DFT results

- Hf3Ti3GeSi2 [P-62m]: PET-OMat-S (machine-learned potential) elastic constant C44 94.17 GPa, Poisson's ratio (Hill average) 0.277, longitudinal speed of sound in a polycrystal 5.203 km/s, transverse speed of sound in a polycrystal 2.891 km/s, elastic Debye temperature 369.5 K
- calcium telluride [R-3m]: LDA mean electron effective mass 0.27 electron masses
- InS [I4/mmm]: HSE06 calculated smallest direct gap 1.791 eV [experimental value: InS (orthorhombic, Pnnm): smallest direct gap 2.58 eV (single crystal, 10 K, optical absorption)]
- BaSrMnVO6 [F-43m]: PET-OMat-S (machine-learned potential) (remark: without LO-TO splitting) highest zone-center phonon frequency 659 cm⁻¹
- CaCo2O3 [Cmmm]: PET-OMat-S (machine-learned potential) shear modulus (Hill average) 32.49 GPa, Young's modulus (Hill average) 87.06 GPa, highest zone-centre vibration of the computed cell 620.1 cm⁻¹, Poisson's ratio (Hill average) 0.340, longitudinal speed of sound in a polycrystal 5.478 km/s, transverse speed of sound in a polycrystal 2.698 km/s
- Mn2Au10AlIn [I4/mmm], spin polarization neglected: r²SCAN density of states within about 0.4 eV of the Fermi level 1.147 states/eV per atom, energy relative to the ferromagnetic start 3495 meV per Mn atom
- RhSn [Pnma], biaxial ε∥ = +1.2%, (100) plane: PBEsol density of states within about 0.2 eV of the Fermi level 0.446 states/eV per atom, energy relative to the unstrained cell 2.112 meV/atom, mean in-plane stress, positive in tension 1.619 GPa
- SrTaO3 [I4/mcm]: HSE06 density of states within about 0.2 eV of the Fermi level 0.200 states/eV per atom
- CaZn5O6 [P3m1]: r²SCAN volume 12.7 Å³ per atom
- KRb5Ag2Br4 [C2/m]: r²SCAN+SOC volume 42.4 Å³ per atom
- silver(III) oxide [Fdd2]: HSE06 calculated band gap 1.72 eV
- GaAl3SbAs3 [P3m1]: SCAN0 calculated smallest direct gap 1.484 eV
- Lu3SnC [Pm-3m]: LAK density of states within about 0.2 eV of the Fermi level 0.385 states/eV per atom
- STO [I4/m]: TPSS (remark: doubtful: it includes the strain energy of another functional's geometry) formation energy -3.04 eV per atom [experimental value: SrTiO3 (Pm-3m): formation enthalpy -398.9 kcal/mol]
- zinc selenide [P6_3mc], -1.6% axial strain in the [11-20] direction: PBEsol lowest optical phonon at the zone centre (negative if imaginary) 20.50 cm⁻¹
- CaAgSn2 [P4/nmm], on the lattice of CaAgBi2: PBEsol density of states within about 0.2 eV of the Fermi level 0.524 states/eV per atom
- Lu6Ga2N [Fm-3m]: MACE-MPA-0 (machine-learned potential) volume 22.0 Å³ per atom
- K2NiF4-type Ca2GeO4 [I4/mmm]: B1WC calculated band gap 4.82 eV
- Zn2Cd2SSe3 [P-421m], on the lattice of Mg2Zn2SSe3: HSE06 calculated band gap 2.17 eV
- Fe6CoSi [P4/mmm]: PBEsol+DMFT largest lasting moment of a d shell in the paramagnet 2.102 μB, largest instantaneous moment of a d shell 2.459 μB
- CuAgCdSiSe2Te2 [P1]: PET-MAD-S 1.6 (machine-learned potential) volume 26.7 Å³ per atom
- TiNb2Si2 [P4/mbm]: RPA@r²SCAN formation energy -0.75 eV per atom
- URhGa5 [P4/mmm]: r²SCAN+SOC density of states within about 0.2 eV of the Fermi level 0.648 states/eV per atom
- Au2CdGeS4 [Pmn2_1]: r²SCAN (remark: doubtful) hole mass (harmonic mean over directions) 0.788 m_e
- NbRu2Al [P4/mmm], P4/mmm order with 33% unlike pairs: PBEsol density of states within about 0.4 eV of the Fermi level 0.355 states/eV per atom, energy relative to the Fm-3m order 67.68 meV/atom
- magnesium acetylide [P4_2/mnm], biaxial ε∥ = +0.75%, (110) plane: PBEsol energy relative to the unstrained cell 0.834 meV/atom, mean in-plane stress, positive in tension 1.469 GPa
- UIr6Ge6 [P6/mmm]: rVV10 (remark: not the ground state) formation energy -0.17 eV per atom
- KGdTe4 [P4/nbm]: r²SCANh largest spin moment on one atom 7.114 μB
- In6TaVO8 [Pmm2]: HSE06 calculated band gap 1.90 eV
- potassium hexafluoroantimonate [Fm-3m], uniaxial ε_[001] = +1.5%, ε⊥ = 0: PBEsol mean electron effective mass 1.12 electron masses
- CdInAsTe [R3m]: HSE06 volume 31.5 Å³ per atom
- C6N6O3 [P2_1], biaxial ε∥ = +2.25%, (001) plane: PBEsol+D3 (remark: doubtful) hole mass (harmonic mean over directions) 4.808 m_e